First-principles data

[LDA] Nb2Fe in P-3m1: volume per atom = 14.6 A^3/atom
[r2SCAN] CdAl3N in Pm-3m: volume per atom = 14.0 A^3/atom
[r2SCAN] chalcopyrite CuInSe2 in I-42d, -1.6% uniaxial strain along [110]: volume per atom = 24.4 A^3/atom [measured: unstrained CuInSe2 (I-42d): volume = 24.29 Å³/atom (diffraction)]
[PBEsol] tetragonal Ag-Zn-Ga compound Ag2ZnGa in I-4m2: volume per atom = 15.8 A^3/atom
[PBEsol] orthorhombic Mg2Cd3ZnSe6 (magnesium cadmium zinc selenide) in C222: volume per atom = 26.4 A^3/atom
[vdW-DF] Ni2SiO4 in Fd-3m, +3% biaxial strain in the (111) plane: volume per atom = 10.2 A^3/atom [measured: unstrained Ni2SiO4 (Fd-3m): volume = 9.30 Å³/atom (293 K, diffraction)]
[SevenNet-0 (machine-learned potential)] rhombohedral Pt3S8 (platinum sulfide) in R-3 (remark: doubtful: it relaxed to a cell whose proportions differ from the given one's by over 8%): volume per atom = 17.9 A^3/atom
[HSE06] cubic NaMoAl2F6 (sodium molybdenum aluminum fluoride) in Fm-3m: volume per atom = 15.7 A^3/atom
[PBEsol] monoclinic Cu3Al2GaS6 (copper aluminum gallium sulfide) in C2/m: volume per atom = 18.5 A^3/atom
[r2SCAN] V6Zn2C in I4/mmm: volume per atom = 12.6 A^3/atom
[rVV10] ZrSn3S7Se in P3m1: volume per atom = 23.9 A^3/atom
[PBEsol] monoclinic La2Hf2O7 (lanthanum hafnium oxide) in C2/m: volume per atom = 17.7 A^3/atom